First-principles data

With DFT-PBEsol, we obtain for BaCaW2O8 (I-4) (under 15 GPa pressure) a calculated band gap of 3.93 eV.

Calculations on Pb2ZrTiO6 (Amm2) (-2.25% biaxial strain in the (001) plane, other dimensions held) with DFT-PBE yield a mean distance to the nearest neighbour of 2.028 Å, a shortest distance from Pb to its first shell of neighbours of 2.470 Å and a longest distance from Pb to its first shell of neighbours of 2.928 Å.

With DFT (LDA), we obtain for zinc blende CdO (remark: without LO-TO splitting) a top optical phonon of 354 cm-1. Experiment gives CdO (rocksalt, Fm-3m) a highest zone-centre phonon of 262 cm⁻¹ (infrared measurements).

Calculations on zinc blende CdSe with HSE03 yield a calculated smallest direct gap of 1.380 eV. Measurements on it find a band gap of 1.7 eV (sphalerite, 300 K, direct).

Calculations on delafossite CuRhO2 (R-3m) (biaxial ε∥ = +3.6%, (0001) plane) with GW (G0W0@PBE) yield a calculated band gap of 1.34 eV. Experiment gives CuRhO2 (R-3m) an optical gap of 1.9 eV (roughly, at an unstated temperature, by diffuse reflectance, on a powder).

Calculations on InAlO3 (R3c) with DFT-PBEsol yield a volume of 10.3 Å³/atom.

With DFT-PBEsol, we obtain for MoReTe4 (P-6m2) (remark: doubtful: it includes the strain energy of another functional's geometry) an energy of formation of 0.05 eV/atom.

Calculations on CsICl2 (R-3m) with DFT-r2SCAN (remark: without LO-TO splitting) yield a top optical phonon of 261 cm-1.

Calculations on NaLiCu2Te2 (P-3m1) with DFT-PBE yield a lattice constant a of 4.376 Å, a lattice constant c of 7.777 Å, a density of 5.307 g/cm³ and a mean distance to the nearest neighbour of 2.772 Å.

Calculations on Rb3TiF7 (P4/mbm) (biaxial ε∥ = +1%, (001) plane) with rSCAN yield a calculated band gap of 3.73 eV.

Calculations on YScAl2O6 (I-42m) with SevenNet-l3i5+D3(BJ) (machine-learned potential) yield an energy of formation of -3.28 eV/atom.

With PET-MAD-S 1.6 (machine-learned potential), we obtain for Ag2FI (R-3m) (remark: doubtful: it relaxed to a cell whose proportions differ from the given one's by over 8%) a shear modulus (Hill average) of 9.63 GPa, a Young's modulus (Hill average) of 27.15 GPa, an elastic constant C11 of 76.99 GPa, an elastic constant C12 of 57.87 GPa, an elastic constant C13 of 44.29 GPa and an elastic constant C33 of 45.09 GPa.

Calculations on CaTl2Sn (P4/mmm) with PET-OMAD-S (machine-learned potential) yield an elastic constant C44 of 18.95 GPa, a Poisson's ratio (Hill average) of 0.327, a longitudinal speed of sound in a polycrystal of 2.644 km/s, a transverse speed of sound in a polycrystal of 1.341 km/s and an elastic Debye temperature of 150.0 K.

With DFT (LDA), we obtain for AlBNP (P3m1) (lattice parameters set to AlBNAs values) a density of states within about 0.2 eV of the Fermi level of 0.215 states/eV per atom.

Calculations on Ru3Rh2Al5 (P4/mmm) (biaxial ε∥ = -1%, (100) plane) with DFT-PBE (remark: doubtful: the k-mesh, or the interpolation on it, may be too coarse) yield a density of states at the Fermi level of 0.570 states/eV per atom.

With MACE-MPA-0 (machine-learned potential), we obtain for AlTaO4 (C2/c) (remark: doubtful) a volume of 9.9 Å³/atom. Experiment gives AlTaO4 (C2/m) a volume of 11.73 Å³/atom (diffraction).

Calculations on K2VNbO6 (P4/mmm) (under 10 GPa pressure) with PET-MAD-S 1.6 (machine-learned potential) yield a volume of 11.3 Å³/atom.

With DFT-PBE, we obtain for Mg4As2O9 (P-3) a lattice constant a of 5.079 Å, a lattice constant c of 13.64 Å, a density of 4.261 g/cm³, a mean distance to the nearest neighbour of 1.897 Å, a shortest distance from As to its first shell of neighbours of 1.780 Å and a longest distance from As to its first shell of neighbours of 1.960 Å.

Calculations on a nanosheet of ScGeInTe4 with DFT (LDA) (remark: doubtful) yield a work function of 5.33 eV.

With PET-OMAD-S (machine-learned potential), we obtain for Y2GeO5 (C2/c) (biaxial ε∥ = +0.8%, (001) plane) a volume of 14.1 Å³/atom. In the lab, unstrained Y2GeO5 (C2/c) shows a volume of 14.09 Å³/atom (300 K, diffraction).

Calculations on ScInN2 (P3m1) (biaxial ε∥ = -0.75%, (0001) plane) with DFT-PBE yield an energy relative to the unstrained cell of 1.146 meV/atom and a mean in-plane stress, positive in tension of -1.608 GPa.

Calculations on GaAlN2 (R3m) with MACE-MPA-0 (machine-learned potential) yield a volume of 11.2 Å³/atom.

With DFT (LDA), we obtain for NaErS2 (R-3m) a calculated band gap of 0.00 eV.

Calculations on HfZr3O8 (Pmm2) ([010] axis strained uniaxially by +1%) with PET-MAD-S 1.6 (machine-learned potential) yield an energy relative to the unstrained cell of 0.820 meV/atom and a uniaxial stress, positive in tension of 2.422 GPa.

With GLLB-SC, we obtain for Sn2GeSi7 (Cm) (-2% biaxial strain in the (010) plane) a mean electron mass of 0.30 m_e.

Calculations on HfTiC2O8 (I-4m2) (at 1.5 GPa) with DFT-PBEsol (remark: doubtful) yield a mean electron mass of 3.53 m_e.

With DFT-PBEsol, we obtain for KH2PO3S (Cm) (biaxial ε∥ = +3%, (100) plane) a longest distance from K to its first shell of neighbours of 3.235 Å and a strain normal to the (100) plane of -2.669 %.

With MACE-MPA-0 (machine-learned potential), we obtain for Sc2S2Se (I-4m2) (at 1.5 GPa) a volume of 23.8 Å³/atom.

Calculations on TiGeO4 (P2_1/c) with DFT-PBE yield a hole mass (harmonic mean over directions) of 1.814 m_e.

With WC, we obtain for K2NaCl3 (I4/mmm) a mean electron mass of 0.44 m_e.

With PBEsol+D3(BJ), we obtain for KLiSnN2 (P-4m2) a volume of 16.4 Å³/atom.

With GW (G0W0@PBE), we obtain for CdI2-type MgBr2 a calculated band gap of 6.61 eV. In experiments on it, the band gap is 8.2 eV.